First-principles data

| Compound | Theory | Mean atomic volume [Å3/atom] | measured |
|---|---|---|---|
| zinc-blende AlN | PBEsol | 10.5 | AlN (P63mc): volume 10.43 Å³/atom (diffraction) |